Compound; Space group; Theory; Result; expt.
Cd5Te4Cl2; R3m; G0W0 from r²SCAN (with r²SCAN's spin-orbit coupling added); "calculated G0W0+SOC direct band gap 1.66 eV; calculated G₀W₀+SOC gap difference Eg(direct) − Eg(fundamental) 0.00 eV"; -
hexagonal Cu1 Lu1 Sn1; #186; PBEsol; "logarithmic average phonon frequency ω_log 13.6 meV; twice the first moment of the Eliashberg function α²F(ω) 20 meV²"; -
ilmenite-type lithium metaarsenate; -; HSE06; volume 10 Å³/atom; volume 9.48 Å³/atom (diffraction)
AuCu3-type ScGa3; -; r2SCAN; ρ(300 K) for 8 nm × 8 nm wire from r2SCAN 25.2 micro-ohm cm; -
orthorhombic silicon monotelluride; #36; an independent-particle absorption spectrum (r²SCAN+rVV10, shifted to HSE06's gap); "Δn(589 nm) 1.261; 589 nm refractive index 3.26; calculated absorption onset relative to the band gap 0.45 eV"; -
tetragonal Ca1 Pt1 Si3; #107; PBEsol; "superconducting coherence length in the clean limit 757 nm; twice the first moment of the Eliashberg function α²F(ω) 337 meV²; London penetration depth λL in the clean limit 50 nm; logarithmic average phonon frequency ω_log 20.0 meV"; -
tetragonal Hf2 Mg1 Mn1 N4; #119; r2SCAN; incompressibility 194 GPa; -
orthorhombic Al3 B8 W1; #65; r2SCAN; calculated bandgap energy 0.0 eV; -